DFT results

ordered TlCd₀.₅Zn₀.₅F₃ [P4/mmm], (001)-plane biaxial strain: +2.4% by r²SCAN (remark: without LO-TO splitting) → highest optical phonon frequency at Γ 497 cm⁻¹
Ag2 S2 Se2 Si1 Zn1 [Fmm2], at the lattice parameters of Ag₂ZnGeS₂Se₂ by PET-OMat-S (machine-learned potential) (remark: without LO-TO splitting) → highest optical phonon frequency at Γ 429 cm⁻¹
C1 Si1 Sn2 [P3m1] by PET-MAD-S 1.6 (machine-learned potential) (remark: without LO-TO splitting) → highest optical phonon frequency at Γ 827 cm⁻¹
Pt1 Si1 [P4/nmm] by r²SCAN (remark: without LO-TO splitting) → highest optical phonon frequency at Γ 394 cm⁻¹
C1 Si1 [Cmmm], P = 6 GPa by PET-MAD-S 1.6+D3(BJ) (machine-learned potential) (remark: without LO-TO splitting) → highest optical phonon frequency at Γ 1445 cm⁻¹; vs experimental value: C1 Si1 (3C (zinc blende), F-43m) at ambient pressure: highest zone-centre phonon = 797.5 cm⁻¹ (292 K, FTIR reflectance)
Ni1 Pt1 Se4 [C2/m] by rVV10 (remark: without LO-TO splitting) → highest optical phonon frequency at Γ 240 cm⁻¹
Al5 In1 N6 [P31m] by r²SCAN (remark: without LO-TO splitting) → highest optical phonon frequency at Γ 781 cm⁻¹
Ca1 Cu1 La1 Pt1 [Amm2] by SevenNet-0 (machine-learned potential) (remark: without LO-TO splitting) → highest optical phonon frequency at Γ 149 cm⁻¹
F6 N1 O2 Pt1 [Cmmm], P = 1.5 GPa by r2SCAN+D3(BJ) (remark: without LO-TO splitting) → highest optical phonon frequency at Γ 2450 cm⁻¹
Li1 Se3 V1 [Cm] by r2SCAN+D3(BJ)-ATM (remark: without LO-TO splitting) → highest optical phonon frequency at Γ 422 cm⁻¹
VCoGa2 [P4/mmm] by HISS (remark: without LO-TO splitting) → highest optical phonon frequency at Γ 299 cm⁻¹
Ag1 Pt2 Sc1 [I4/mmm] by GGA-PBEsol (remark: without LO-TO splitting) → highest optical phonon frequency at Γ 236 cm⁻¹